DFT results

Compound  Symmetry  Case  Functional  Result  measured
Y5Nb2O12  No. 12  -  DFT (r2SCAN)  magnetic moment per atom 0.00 μ_B/atom  -
NiPt2Zn  No. 123  -  DFT (r2SCAN)  bulk modulus B 213 GPa  -
PtIn16Sb15  I-4m2  -  DFT (r2SCAN)  crystallographic density Dx 5.78 g/cm^3; energy above the convex hull of competing phases 70 meV atom⁻¹; cohesion energy 2.78 eV/atom; DOS at EF 0.15 per eV per atom  -
ordered RhCd0.125Zn0.875Sb  No. 225  (111)-oriented surface  DFT (r2SCAN)  adsorption energy of intact H2 (r²SCAN) -0.45 eV  -
YAgZnAs2  No. 156  (01-12)-oriented surface  DFT (r2SCAN)  surface energy σ 0.61 J/m²  -
MgO (magnesium oxide)  No. 221  -  r2SCAN0  cell volume per atom 8.8 Å³ per atom  MgO (Fm-3m): volume = 9.35 Å³/atom (300 K, diffraction)
MnVW6Se16  Amm2  -  r2SCAN+rVV10  magnetic moment per atom 0.00 μ_B/atom  -
HfTaO3N  No. 4  -  hybrid DFT (HSE06)  magnetic moment per atom 0.00 μ_B/atom  -
SrCaN  C2/m  (201) surface  r2SCAN+rVV10  work function 2.54 eV  -
Ta14AuS2  No. 139  -  DFT (r2SCAN)  cell volume per atom 18.2 Å³ per atom  -
Mg2GeO4 (magnesium orthogermanate)  No. 91  -  r2SCANh  magnetic moment per atom 0.00 μ_B/atom  -
MoRe3C2  No. 187  -  DFT (r2SCAN)  shear modulus 257 GPa; modulus of elasticity 633 GPa  -
La5Al3Ti3O18  P-1  (1-10) surface  DFT (r2SCAN)  surface energy σ 1.31 J/m²  -
Ca36SnN12Te17  C2  -  DFT (r2SCAN)  cell volume per atom 25.0 Å³ per atom  -
Cu2HgSiSe4  No. 31  -  DFT (r2SCAN)  crystallographic density Dx 6.19 g/cm^3; energy above the convex hull of competing phases -3 meV atom⁻¹; cohesion energy 3.23 eV/atom  density = 6.248 g/cm³ (wurtz-stannite, 300 K, X-ray)
K2Tl2V2O7  No. 164  nitrogen replacing oxygen (N_O)  the study of a defect (r2SCAN, against HSE06's band edges, with one trapped carrier's self-interaction removed)  defect formation energy for a midgap Fermi level, minimized over the allowed atomic chemical potentials 1.89 eV  -